Simulation summary

Within SevenNet-0 (machine-learned potential), ZrSiC2 in #186 is found to have a bulk elastic modulus of 183 GPa.
Within HSE06 hybrid DFT, the (001) surface of rock-salt PbSe in Fm-3m (9.2 Å film) is found to have a valence band maximum below the vacuum level of 4.71 eV.
The (100) surface of TiMoN in I-4m2 (6.3 Å film) was studied in DFT (PBEsol), where its DOS within ~0.2 eV of E_F equals 0.848 states/eV per atom.
A neutral W vacancy in WMoSe2Te2 in P-6m2 (24-atom cell) was studied in rev-vdW-DF2 (remark: doubtful: the moment doesn't fit the electron count, so bands are partly filled on this k-mesh), where its total magnetic moment per cell equals 1.009 μ_B and its largest atomic spin magnetic moment equals 0.182 μ_B.
Within HSE06@PBE, the (110) surface of zinc-blende CdSe in F-43m (12.9 Å film) is found to have a calculated bandgap of 1.91 eV. In experiments on bulk CdSe (sphalerite, F-43m), the band gap is 1.7 eV (300 K, direct).
Within PBE0@PBE, a neutral O monovacancy (V_O) (next to 2 Zr) in K2ZrO3 in #62 (24-atom cell) is found to have a calculated widest band gap in the vicinity of the Fermi level of 3.333 eV and a calculated energy gap between occupied and unoccupied states of 2.687 eV.
ordered In0.25Ga0.75P in #8 was studied in PBE0@PBE, where its calculated bandgap equals 2.71 eV.
A 2D form of tolbachite (CuCl2) in #12 (4 layers) was studied in PBE+D3(BJ), where its cleaving energy equals 0.22 J m-2.
Within DFT-LDA, Bi replacing Zn (Bi_Zn) (site 3 of 3) in ordered Mg0.4Zn0.6Te in #8 (1 in 9) is found to have a calculated widest band gap in the vicinity of the Fermi level of 1.053 eV and a calculated energy gap between occupied and unoccupied states of 0.000 eV.
NaLaO2 in #141 was studied in DFT (PBEsol), where its formation energy per atom equals -2.75 eV per atom.
Be2Pb2As3P in #160 was studied in DFT (PBEsol) (remark: doubtful: the cell and its end members may not have kept one structure), where its enthalpy of mixing ΔH_mix from the R3m end members BePbAs2 and BePbP2 equals 13.42 meV per atom.
Within DFT (PBE), a neutral Ge monovacancy (V_Ge) in GeSi5 in #156 (24-atom cell) (remark: doubtful) is found to have a total magnetic moment per cell of 0.223 μ_B and a largest atomic spin magnetic moment of 0.045 μ_B.
Within DFT (PBE), the (010) surface of orthorhombic PdSi (3.5 Å film) is found to have an E_vac − E_F of 4.54 eV.
Within DFT (PBEsol), a neutral native Zr interstitial (Zr_i) in Ba2ZrSnO6 in #123 (30-atom cell, from the pure elements) (remark: doubtful) is found to have a defect formation energy of 5.82 eV.
InBr in #63 was studied in HSE06@PBE, where its calculated widest band gap in the vicinity of the Fermi level equals 1.479 eV and its calculated energy gap between occupied and unoccupied states equals 1.479 eV. Experiment gives it a band gap of 2.13 eV (an indirect exciton gap, at 2 K, by wavelength-modulated absorption, on a single crystal).
A sheet of Sb2Se3 was studied in r2SCAN meta-GGA, where its calculated bandgap equals 1.22 eV.
Al2PN in #115 was studied in DFT (PBE), where its VRH shear modulus G equals 61.56 GPa, its Hill-averaged Young's modulus equals 156.1 GPa, its Poisson's ratio (Voigt–Reuss–Hill average) equals 0.268, its polycrystalline P-wave velocity equals 8.496 km s⁻¹, its transverse wave speed c_T in a polycrystalline solid equals 4.783 km s⁻¹ and its Debye temperature derived from elastic moduli equals 638.7 K.
Within MS2, the (11-20) surface of Ge3Si in R3m (9.9 Å film, hydrogen-capped) is found to have a valence band maximum below the vacuum level of 4.67 eV.
Within PBE+D3(BJ), P replacing S (P_S) in MoSTe in #164 (under -0.8% of biaxial strain in the (0001) plane (on the ordered crystal's own axes), 1 in 8) is found to have a lattice parameter a of 3.292 Å, a c of 12.87 Å, an average distance from the dopant site to its 3 nearest neighbors of 2.401 Å and a per-atom volume change ΔV/V_0 of -0.941 %.
Within DFT (PBEsol), a neutral Pt antisite on the Ag site (Pt_Ag) in L11 PtAg in #166 (32-atom cell) is found to have an average outward displacement of the defect's nearest neighbors of -0.011 Å and a largest atomic shift in the host crystal of 0.032 Å.
Within DFT (PBEsol), the (11-20) surface of wurtzite Si0.5Ge0.5 in #186 (11.9 Å film, hydrogen-capped) is found to have an E_vac − E_CBM of 3.39 eV.
A neutral S vacancy in a sheet of Ge2SSe (32-atom cell) was studied in DFT-LDA (remark: doubtful), where its valence band maximum below the vacuum level equals 4.46 eV.
Within PBE+D3(BJ), a 2D form of InS in #194 (4 layers) is found to have a cleaving energy of 0.29 J m-2.
A (110) film of ScN (about 10 Å thick, with Zr for the outermost Sc) was studied in DFT (PBEsol), where its DOS within ~0.2 eV of E_F equals 0.389 states/eV per atom.